Simulation summary

CsMgAs (space group P4/nmm) by DFT (PBEsol) (remark: doubtful) => static dielectric constant ε0 12.4
InAl3PAs3 (space group Pmm2), at 2 GPa by r²SCAN+D3(BJ)-ATM => static dielectric constant ε0 10.7
BaMgBiF (space group P4/nmm) by r2SCAN meta-GGA => static dielectric constant ε0 15.4
PbTi2O5 (space group Pmmn) by DFT (PBEsol) => static dielectric constant ε0 26.4
CsTiO6I (space group P312) by DFT (PBEsol) => static dielectric constant ε0 10.2
SrPbSn2O6 (space group R3) by r2SCAN meta-GGA => static dielectric constant ε0 13.5
Cs3KLi2P2 (space group Pm), +3.38% shear strain between [001] and [010] by r²SCAN+D4 => static dielectric constant ε0 14.2
sodium diselenide (space group P-1) by r2SCAN meta-GGA (remark: doubtful: two programs disagree under PBEsol) => static dielectric constant ε0 7.7
KNa2BiO4 (space group I-42m) by DFT (PBEsol) => static dielectric constant ε0 8.4
Ba3Lu4O9 (space group R3), +2.4% biaxial strain in the (10-10) plane by DFT (PBEsol) => static dielectric constant ε0 28.2
LaBi2O4Br (space group P4/mmm), +0.8% uniaxial strain along [100] by DFT (PBEsol) => static dielectric constant ε0 32.9
MgCd4S5 (space group R3m) by DFT (PBEsol) (remark: doubtful) => static dielectric constant ε0 9.1
silver indium telluride (space group I-42m), +1% biaxial strain in the (110) plane, other dimensions held by DFT (PBEsol) (remark: doubtful) => static dielectric constant ε0 13.4; vs measured: unstrained AgInTe2 (I-42d): static permittivity = 16.1 (298 K)
RbNa2H3 (space group Immm) by DFT (PBEsol) => static dielectric constant ε0 9.3
SrInSiH (space group P3m1) by DFT (PBEsol) (remark: doubtful) => static dielectric constant ε0 24.4
RbCdYBr5Cl (space group P1), +2% uniaxial strain along [001], other dimensions held by DFT (PBEsol) => static dielectric constant ε0 7.4
Ba3Sr2N2S2 (space group Cm) by r2SCAN meta-GGA (remark: doubtful) => static dielectric constant ε0 23.3
BaTaNO2 (space group P4mm) by DFT (PBEsol) (remark: doubtful) => static dielectric constant ε0 48.5; vs measured: BaTaNO2 (alloy, Pm-3m): static permittivity = 220 (film, low-frequency dielectric measurement)
Ag2MgSiO4 (space group C2/m) by r2SCAN meta-GGA => static dielectric constant ε0 11.1
Rb2Sc2F4BrCl3 (space group I4mm) by DFT (PBEsol) => static dielectric constant ε0 8.0
silver plumbite (space group C2/c), +2.4% biaxial strain in the (010) plane, other dimensions held by DFT (PBEsol) => static dielectric constant ε0 13.9
BaYO2Cl (space group P4mm) by DFT (PBEsol) => static dielectric constant ε0 8.8
ThOsH6 (space group R-3m), at 4 GPa by DFT (PBEsol) => static dielectric constant ε0 36.7
Ga2ZnGeO6 (space group R3) by r²SCAN+D3(BJ)-ATM => static dielectric constant ε0 14.2